Computed values

Compound	Space group	System	Theory	Result	expt.
CO2	Cmce, #64	-	rev-vdW-DF2	volume 14.3 Å3/atom	CO2 (Pa-3): volume 14.82 Å³/atom (150 K, diffraction)
AgGaGeSe4	I-4, #82	-	MACE-MPA-0 (machine-learned potential)	volume 26.3 Å3/atom	-
CsHI2	I4/mcm	-	SevenNet-0 (machine-learned potential)	shear modulus (VRH average) 5.12 GPa; VRH Young's modulus 12.66 GPa; elastic stiffness c11 25.25 GPa; elastic stiffness c12 8.20 GPa; elastic stiffness c13 6.17 GPa; elastic stiffness c33 5.27 GPa	-
sodium indium chloride Na3InCl6	R3, #146	pressure: 1 GPa	PET-OMat-S (machine-learned potential)	volume 25.1 Å3/atom	-
Ag2BiAsSe4	Imma, #74	pressure: 1 GPa	r²SCAN	average DOS within approximately ±0.4 eV of the Fermi level 0.112 states/eV per atom	-
ordered CuGa0.5Al0.5Se2	Aem2, #39	+3.6% equibiaxial strain in (001), other strain components zero	LC-ωPBE	calculated minimum direct band gap 5.302 eV	-
mercury beryllium sulfide Hg3Be2S5	R3m, #160	-3% [0001] uniaxial strain	GGA-PBEsol	average electron effective mass 0.08 mₑ	-
CsRbIrCl4Br2	I-4m2, #119	+3.6% biaxial strain parallel to (001)	r²SCAN	a-axis length 7.711 angstrom; cell length c 9.382 angstrom; ρ_calc 4.240 g/cm3; average nearest-neighbour interatomic distance 2.657 angstrom; minimum first-shell distance around Br 2.464 angstrom; maximum distance from Br to its first-shell neighbors 2.464 angstrom	-
infinite-layer SrCuO2	P4/mmm	-0.75% uniaxial strain along [001]	optB88-vdW	average DOS within approximately ±0.2 eV of the Fermi level 0.175 states/eV per atom; avg. Fermi velocity vF 6.882 10⁵ m/s	-
Co-Ag-Al compound CoAgAl	P3m1, #156	-	LDA	magnetic moment 0.50 μB per atom	-
Na2MgZrSeS3	C2/m, #12	C2/m ordering, 44% unlike pairs	HSE	calculated band gap 1.73 eV	-
Cr-Ga compound CrGa	Pm-3m, #221	-	PBEsol+SOC	average DOS within approximately ±0.4 eV of the Fermi level 0.925 states/eV per atom; largest single-site spin moment (m_max) 2.897 Bohr magnetons; maximum absolute local orbital moment 0.008 Bohr magnetons	-
CoPd2NiGe8	C2	-	AM05	calculated band gap 0.00 eV	-
Mn-Al compound MnAl	Pm-3m, #221	-	WC	volume 12.4 Å3/atom	-
Ta2CoPt2CuAl2	P-4m2, #115	-	r²SCAN	calculated band gap 0.00 eV	-
NbTaSi3C5	P3m1	-	SevenNet-l3i5 (machine-learned potential)	lowest zone-centre optic mode frequency (negative when imaginary) 61.08 cm-1	-